DFT results

We ran rVV10 on C10H6Se2 [P-1] (under 0.5 GPa pressure) and found that its V/N is 11 A^3/atom. In the lab, C10H6Se2 (P-1) at ambient pressure shows a volume of 12.25 Å³/atom (298 K, diffraction).
We ran r²SCAN on A15 Nb3Sn [Pm-3n] (+2% biaxial strain in the (001) plane) and found that its DOS within ~0.2 eV of E_F is 1.153 states/eV per atom and its mean in-plane normal stress in the tension-positive convention is 4.702 GPa.
When HgGeBi2 [I-42d] (uniaxial strain ε = +0.8% along [110]) is calculated with r²SCAN, the DOS within ~0.2 eV of E_F is 0.148 states/eV per atom, the strain-induced change in total energy is 0.245 meV/atom and the uniaxial stress (tension positive) is 0.305 GPa.
We ran HSE on ordered Zn0.875Hg0.125Se0.875Te0.125 [P3m1] ([0001] axis strained by +2%, remaining dimensions unchanged) and found that its computed VBM–CBM gap is 0.9 eV.